Within PET-OMat-S (machine-learned potential), cubic CuS2 in Pa-3 (-3% uniaxial strain along [111]) is found to have an energy relative to the unstrained cell of 4.542 meV/atom and a uniaxial stress, positive in tension of -2.916 GPa.

RuPtCu2Al8 in C2 was studied in revPBE, where its energy of formation equals -0.4 eV/atom.

spinel MnGa2O4 was studied in PBEsol, where its net moment equals 0.0 μB/atom.

trigonal In5GaPAs5 in P3m1 (+1.5% biaxial strain in the (0001) plane) was studied in BLYP (remark: doubtful: the gap is so narrow that the bands may be crossed or inverted), where its theoretical smallest direct gap equals 0.065 eV.

Within PBE, niningerite (MgS) (at 10 GPa) is found to have a static permittivity of 12. When MgS (rock salt, Fm-3m) at ambient pressure is measured, the static permittivity is 11.

trigonal GeSi5 in P3m1 (-1% biaxial strain in the (0001) plane) was studied in PET-OMAD-S (machine-learned potential), where its energy relative to the unstrained cell equals 2.453 meV/atom and its mean in-plane stress, positive in tension equals -1.976 GPa.

monoclinic Si2GeO6 in C2 (-0.8% biaxial strain in the (010) plane) was studied in PBEsol, where its theoretical band gap equals 4.5 eV.

Within WC, cubic Cu2AgSn in Fm-3m (+1.5% biaxial strain in the (001) plane) is found to have a density of states within about 0.2 eV of the Fermi level of 0.215 states/eV per atom, a mean Fermi velocity of 12.29 10⁵ m/s, an energy relative to the unstrained cell of 0.933 meV/atom and a mean in-plane stress, positive in tension of 0.581 GPa.

tetragonal Sr2MgWO6 in P4/mcc was studied in PBE0, where its theoretical band gap equals 3.4 eV. In experiments on Sr2MgWO6 (I4/m), the optical gap is 3.6 eV (at room temperature, from the onset of optical absorption).

Within SCAN, Sn2HfRuO6 in Fm-3m (remark: doubtful: the run may have ended in a false, metastable or unconverged electronic or spin state) is found to have a volume of 13 Å³/atom.

monoclinic Sn2SiS4 in P2_1/c (+3% uniaxial strain along [010]) was studied in HSE06@PBE, where its theoretical smallest direct gap equals 2.677 eV. As measured, unstrained Sn2SiS4 (monoclinic, P21/c) has a band gap of 2.0 eV.

trigonal ZrSn3Se8 in P-3m1 was studied in rVV10, where its elastic constant C33 equals 34.93 GPa, its elastic constant C44 equals 8.80 GPa and its Poisson's ratio (Hill average) equals 0.279.